Computed values

CdI2-type TiCl2 by BEEF-vdW, with its ensemble's spread (remark: it relaxed far from the starting structure) => E_form -1.57 eV/atom; vs experimental value: formation enthalpy -515 kJ/mol (CdI2 type)
K2Cd(CN)4 [Fd-3m] by SCAN => E_form -0.11 eV/atom
Sn3Zr5 [P63/mcm] by PET-OMATPES (a learned potential that was trained on r²SCAN), at its own relaxed structure and not DFT's => E_form -0.63 eV/atom; vs experimental value: formation enthalpy -569.6 kJ/mol (direct synthesis calorimetry)
PrNi5 [P6/mmm] by OFR2 (remark: 4f moments left out) => spin magnetic moment of Ni 0.40 μB
Cu2Sb [P4/nmm] by DFT (PBE) => a 4.038 Å, unit-cell edge length c 6.130 Å; vs experimental value: a = 3.99, c = 6.09 Å (Cu2Sb type)
clausthalite (PbSe) by r²SCANh (remark: without LO-TO splitting) => highest optical phonon frequency at Γ 22 cm⁻¹; vs experimental value: zone-centre TO phonon 44 cm⁻¹ (NaCl type, 77 K)
Ni3S4 [Fd-3m] by DFT (PBEsol) => mean atomic volume 14.4 Å^3/atom; vs experimental value: volume 15.10 Å³/atom (diffraction)
CuGd2BaO5 [Pnma] by PBE0 (remark: in its own antiferromagnetic order) => net spin moment 0.00 μB/atom
PtCaO3 [Cmcm] by r²SCAN+D4 => mean atomic volume 11.3 Å^3/atom; vs experimental value: volume 11.40 Å³/atom (diffraction)
VTl3S4 [I-43m] by optB88-vdW => E_form -0.70 eV/atom
tetragonal CsO2 [I4/mmm] by BEEF-vdW => spin magnetic moment of O 0.33 μB
YB4 [P4/mbm] by r²SCANh => a 7.093 Å, unit-cell edge length c 4.015 Å; vs experimental value: a = 7.099 Å (UB4 type, single crystal, 298 K)
CuTlSe2 [I-42d] by RPBE => E_form -0.20 eV/atom; vs experimental value: formation enthalpy -98 kJ/mol (at 298 K, by electromotive force measurements)
TmPt2 [Fd-3m] by SCAN (remark: 4f moments left out) => net spin moment 0.00 μB/atom
L10 IrNb by DFT (LDA) => elastic modulus C33 495 GPa, elastic modulus C44 153 GPa, elastic modulus C66 54.9 GPa
Ga2BaGe2O8 [P21/c] by PBE+D3 (remark: of the electrons alone, at long wavelengths) => refractive index n 1.76, birefringence δ 0.0282
B20 RuGe [P213] by PBE+D3 => mean atomic volume 14.2 Å^3/atom
RbBiGeS4 [P21/c] by vdW-DF3-opt2 => mean atomic volume 26.8 Å^3/atom; vs experimental value: volume 27.41 Å³/atom (153 K, diffraction)
CsCl-type TlCl by revTPSS => mean atomic volume 27.6 Å^3/atom; vs experimental value: volume 29.68 Å³/atom (diffraction)
Sn3CdCs2Se8 [P212121] by revPBE+D3 => E_form -0.61 eV/atom
ReB4 [P63/mmc] by BEEF-vdW => isotropic modulus of rigidity 221 GPa, isotropic Young's modulus 534 GPa, Poisson coefficient ν in the isotropic approximation 0.210, elastic modulus C11 566 GPa, elastic modulus C12 123 GPa, elastic modulus C13 118 GPa
CsScSe2O6 [Pnma], at the r²SCAN equilibrium geometry by HSE06 with spin-orbit coupling => calculated smallest direct band-gap energy Eg,dir 5.89 eV; vs experimental value: optical gap 5.2 eV (298 K, UV-vis diffuse reflectance)
Cs2Sb [Pnma], geometry: r2SCAN-rVV10 by G0W0@HSE06 => calculated VBM–CBM gap 1.33 eV
InAgCs2Cl6 double perovskite [Fm-3m] by hybrid DFT (HSE06) => mean atomic volume 29.8 Å^3/atom; vs experimental value: volume 28.68 Å³/atom (213 K, diffraction)